Calculated properties

Calculations on VMnB₄ (Pmmm) with MACE-MPA-0 (machine-learned potential) (remark: without LO-TO splitting) yield a top zone-centre optical mode of 906 cm^-1.
Calculations on InAlAs2 (P4/mmm) with WC yield a cell volume per atom of 21 A^3/atom.
Calculations on Pd3Nb2Se8 (Pbam) with PBEsol yield a cell volume per atom of 22 A^3/atom.
With PBEsol, we obtain for PtPd₂NiSi₂ (P-4m2) a lattice parameter a of 3.978 angstrom, a c-axis length of 5.505 angstrom, a mass density of 9.966 g/cm^3, a mean NN distance of 2.408 angstrom, a minimum first-shell distance around Pd of 2.386 angstrom and a longest Pd bond length in the first coordination shell of 2.813 angstrom.
Calculations on MoIn₂B₂ (Imm2) with PET-MAD-S 1.6 (machine-learned potential) (remark: without LO-TO splitting) yield a top zone-centre optical mode of 792 cm^-1.
Calculations on Fe3Co2Ni (P2/m) (-1% biaxial strain in the (100) plane) with MACE-MPA-0 (machine-learned potential) yield an energy relative to the unstrained structure of 2.822 meV/atom and a mean in-plane normal stress in the tension-positive convention of -3.930 GPa.
Calculations on BaAg2GeS4 (I-42m) (+2% biaxial strain in the (001) plane) with PBE yield an electron effective mass of 0.20 m_e.
Calculations on Zr₂CO (Imma) with LDA yield a formation energy of -2.0 eV/atom.
With PBE, we obtain for NiAs-type molybdenum mononitride (+0.75% biaxial strain parallel to (10-10)) a c-axis length of 5.728 angstrom, a mass density of 8.972 g/cm^3, a mean NN distance of 2.185 angstrom, a minimum first-shell distance around N of 2.185 angstrom, a longest N bond length in the first coordination shell of 2.189 angstrom and a strain perpendicular to the (10-10) plane of -0.547 %. As measured, unstrained MoN (hexagonal) has a density of 9.18 g/cm³ (theoretical density).
Calculations on AuBe (R-3m) with PBE (remark: doubtful) yield a bulk elastic modulus of 247 GPa.
With PBE+U, we obtain for Gd₂O₂Se (gadolinium oxyselenide) (P-3m1) (+1.5% axial strain in the [0001] direction) a highest spin magnetic moment among all atomic sites of 6.843 Bohr magnetons.
With PBEsol, we obtain for KBiO₂ (R-3m) a modulus of rigidity (Hill average) of 39.79 GPa, a Young's modulus (Voigt–Reuss–Hill average) of 101.3 GPa, a C11 of 145.5 GPa, a C12 of 50.46 GPa and a C13 of 43.06 GPa.
Calculations on TiVCN (P4/mmm) with PBEsol yield a lattice parameter a of 2.967 angstrom, a c-axis length of 4.135 angstrom, a mass density of 5.694 g/cm^3, a mean NN distance of 2.068 angstrom, a minimum first-shell distance around N of 2.068 angstrom and a longest N bond length in the first coordination shell of 2.098 angstrom.
Calculations on ZnSnO₃ (zinc metastannate) (R32) (+1% biaxial strain parallel to (0001)) with HSE06@PBE yield a computed smallest valence-to-conduction band gap at the same k-point of 3.012 eV. Experimentally, unstrained ZnSnO3 (R-3) has an optical gap of 3.7 eV (at an unstated temperature, by optical absorption).
Calculations on Cd₂AsI (P3m1) with PET-OMat-S (machine-learned potential) (remark: without LO-TO splitting) yield a top zone-centre optical mode of 122 cm^-1.
Calculations on GaAl2N3 (Cm) (-3.6% uniaxial strain along [100], other dimensions held) with GLLB-SC yield an electron effective mass of 0.29 m_e.
Calculations on Cs2LiMnF6 (Fm-3m) with PET-OMat-S (machine-learned potential) yield a cell volume per atom of 16 A^3/atom.
With LDA, we obtain for BeMnPCl (Cm) (remark: doubtful: the gap is so narrow that the bands may be inverted) an electron effective mass of 1.37 m_e.
With LDA, we obtain for VSeTe (P-6m2) (-3.6% biaxial strain in the (0001) plane, other dimensions held) a net magnetic moment μ of 0.2 μB/atom.
Calculations on Mg₂AsI (R3m) with r2SCAN yield a formation energy of -0.8 eV/atom.
With rVV10, we obtain for MgGe₂SiO₅ (P3m1) (at 0.5 gigapascals) a cell volume per atom of 13 A^3/atom.
With PBEsol, we obtain for WCrO₆ (P2₁) (under +1.8% shear between [001] and [100]) a mean NN distance of 1.714 angstrom, a minimum first-shell distance around W of 1.783 angstrom and a longest W bond length in the first coordination shell of 2.140 angstrom.
Calculations on ordered Si₀.₅Ge₀.₅ (Cm) with GW (G0W0@PBE) (remark: doubtful: the step to a band edge, which was taken from another method's bands, may not hold here) yield a computed bandgap of 0.8 eV. In experiments on Si0.5Ge0.5 (alloy, amorphous), the optical gap is 1.45 eV (film, hydrogenated a-Si,Ge:H, about 50 at.% Ge, glow discharge, Tauc plot).
With PET-OMAD-S (machine-learned potential), we obtain for BiAlPAs (P3m1) a C11 of 68.63 GPa, a C12 of 28.57 GPa, a C13 of 33.68 GPa, a C33 of 67.73 GPa and a C44 of -19.96 GPa.